cubic AgFeNiAl [#216] by GGA-PBE => calculated bandgap energy 0.00 eV
rhombohedral ordered Mg0.5Zn0.5O [#160], -1.6% biaxial strain in the (0001) plane by DFT-LDA => calculated bandgap energy 1.67 eV [lab value: Mg0.5Zn0.5O (alloy): band gap 4.5 eV (film)]
trigonal WNbS2Te2 [#156], -2% uniaxial strain along [11-20] by rVV10 => calculated bandgap energy 0.00 eV
tetragonal Pb2GaSbO6 [#123], +1% biaxial strain in the (100) plane by PBE0@PBE => calculated bandgap energy 2.41 eV
antiperovskite Ca3SnO [Pm-3m], on the lattice of Ca3PbO by HSE => calculated bandgap energy 0.46 eV
hexagonal Hf3Ti2Ga3 [#193] by DFT-LDA => calculated bandgap energy 0.00 eV
monoclinic ordered ZrS1.75Se0.25 [#6] by HSEsol => calculated bandgap energy 1.35 eV
rhombohedral ordered Sc0.5Ga0.5N [#166] by GW (G₀W₀@PBE) => calculated bandgap energy 2.59 eV
Cr2PAs [P-6m2], at 1.5 GPa by optB88-vdW => calculated bandgap energy 0.00 eV
B20 MnSi [P213], +1.6% uniaxial strain along [111] by DFT-LDA => calculated bandgap energy 0.00 eV [lab value: unstrained MnSi (P213): band gap 0 eV (a metal, no gap)]
monoclinic IrCo2PtSi4 [#6] by GGA-PBE => calculated bandgap energy 0.00 eV
antifluorite Li2Se [Fm-3m], +0.5% biaxial strain in the (110) plane by GGA-PBEsol => calculated bandgap energy 2.79 eV
monoclinic InGaAlSb3 [#9] by HSE06@PBE => calculated bandgap energy 0.92 eV
InGaAlAs3 [Pmm2] by GGA-PBEsol => calculated bandgap energy 0.56 eV
BP [P63/mmc] by HSE03 => calculated bandgap energy 0.00 eV [lab value: BP (F-43m): band gap 2.0 eV (300 K)]
IrVO4 [P-421m] by GGA-PBE (remark: doubtful: the gap is so narrow that the bands may be crossed or inverted) => calculated bandgap energy 0.07 eV
NbAlC2 [P4/mmm], on the lattice of HfAlC2 by GGA-PBEsol => calculated bandgap energy 0.00 eV
GeSi2N4 [P21/m], +1.6% uniaxial strain along [010], other dimensions held by GFN1-xTB (tight binding) => calculated bandgap energy 3.58 eV
cubic ordered Al0.75Ga0.25Bi [#215], +1% biaxial strain in the (001) plane, other dimensions held by HSEsol => calculated bandgap energy 0.17 eV
Bi2Sb2SeTe2S3, two-dimensional crystal by RPBE => calculated bandgap energy 0.49 eV
rhombohedral gallium oxide [#148], +2.4% uniaxial strain along [0001] by PBE0@PBE => calculated bandgap energy 5.03 eV [lab value: unstrained Ga2O3 (C2/m): band gap 4.9 eV (direct)]
orthorhombic Cd2Bi [#69] by GGA-PBEsol => calculated bandgap energy 0.00 eV
NbWS4, two-dimensional crystal, +2.4% biaxial strain in its plane by MS2 => calculated bandgap energy 0.00 eV
monoclinic MoRh5 [#8] by DFT-LDA => calculated bandgap energy 0.00 eV
cubic Rb3Bi [#225], at 2 GPa by GW (G₀W₀@PBE) => calculated bandgap energy 1.12 eV
Mg3ZnO4 [Pmm2], -0.75% biaxial strain in the (010) plane by HSE06@PBE => calculated bandgap energy 3.73 eV
BAs [P63/mmc] by HSE06+D3(BJ) => calculated bandgap energy 0.00 eV [lab value: BAs (zincblende, F-43m): band gap 1.82 eV]
orthorhombic Mg2Zn2SeTe3 [#25] by PBE0@PBE => calculated bandgap energy 2.73 eV
cubic ordered CdTe0.75Se0.25 [#215], -0.5% biaxial strain in the (111) plane by DFT-LDA => calculated bandgap energy 0.22 eV
In3GaSe3S, sheet, -1.2% biaxial strain in its plane by HSE06@PBE => calculated bandgap energy 2.43 eV
trigonal In6SbAs5 [#156] by r2SCANh (remark: doubtful: the run may have ended in a false, metastable or unconverged electronic or spin state) => calculated bandgap energy 0.29 eV
cubic perovskite lead zirconate, started as Pm-3m by GGA-PBE => calculated bandgap energy 2.34 eV